[DFT-PBEsol] AuAgF6 (space group R-3, #148): lowest zone-centre optic mode frequency (negative when imaginary) = 39.53 cm^-1
[DFT-HSE06] gray antimony (Sb), (10-10) plane strained biaxially by -3% (remark: without LO-TO splitting): highest Γ-point phonon frequency = 166 cm^-1 [experiment: unstrained Sb (rhombohedral beta-phase (grey arsenic type), R-3m): highest zone-centre phonon 149.2 cm⁻¹ (Raman spectroscopy)]